When the (11-20) face of Pb3Ge2Si in P3m1 (slab thickness = 9.0 Å) is calculated with PW91, the electron work function is 4.15 eV. When oxygen replacing carbon (O(C)) in TaMoC2 in P-6m2 (site fraction 1/24) is calculated with LDA (remark: doubtful: it includes the strain energy of another functional's geometry), the energy of substitution is -4.37 eV. We ran vdW-DF-cx on lead replacing titanium (Pb(Ti)) in titanium monosulfide in P-6m2 (site fraction 1/18) (remark: doubtful: it includes the strain energy of another functional's geometry) and found that its energy of substitution is 5.59 eV. Measurements on NbSe2 (P63/mmc) find a work function of 5.9 eV. When a sheet of niobium diselenide in P63/mmc (N = 4 layers) is calculated with LDA, the electron work function is 5.84 eV. As measured, Al0.5In0.5N (alloy, wurtzite, P63mc) has an optical gap of 2.56 eV (film, sputtered on sapphire, degenerate n-type 10^20-10^21 cm-3, Burstein-Moss shifted). When InAlN2 in P3m1 is calculated with HSE06@PBE, the calculated min. direct gap is 2.075 eV. We ran r2SCAN on PdNiGeSi in P21 and found that its V/N is 14.2 Å3/atom. We ran WC on aluminum replacing tin (Al(Sn)) in Na6Sn2S7 in C2/c (site fraction 1/4) and found that its M_tot per cell is 1 Bohr magnetons and its maximum local spin moment is 0.220 Bohr magnetons. When La2YLuO6 in P3m1 is calculated with PBE, the E_form is -3.44 eV/atom. We ran LDA on the (010) surface of PdS2 in Pbca (5.6 Å film) and found that its EA is 5.11 eV. We ran PBE+D3(BJ) on a sheet of HfZrO3Te in Pmm2 (N = 2 layers) (remark: doubtful) and found that its EA is 4.14 eV. We ran r2SCAN on the (100) face of CoNi6 in C2/m (slab thickness = 5.0 Å) and found that its magnetic moment per atom is 0.92 Bohr magnetons per atom. When the (11-20) surface of CdZnTe2 in R3m (4.4 Å film) is calculated with PBEsol, the average nearest-neighbor distance ⟨d_NN⟩ is 2.606 Å, the slab thickness d between the centres of the outermost atoms is 2.906 Å and the minimum nearest-neighbour distance is 2.553 Å. We ran PBE on the (11-20) face of TiNbCN in R3m (slab thickness = 7.7 Å) (remark: doubtful) and found that its N(E) within ~0.2 eV of E_F is 0.456 states/eV per atom. We ran rev-vdW-DF2 on ScGe2SbSe5 in P3m1 and found that its V/N is 24.1 Å3/atom. In experiments on HfO2 (phase not stated), the electron affinity is 2.7 eV. When the (001) surface of anatase HfO2 in I41/amd (5.3 Å film) is calculated with r2SCAN, the EA is 1.81 eV. We ran PBEsol on the (001) face of B1 indium nitride (slab thickness = 18.6 Å) and found that its N(E) within ~0.2 eV of E_F is 0.151 states/eV per atom.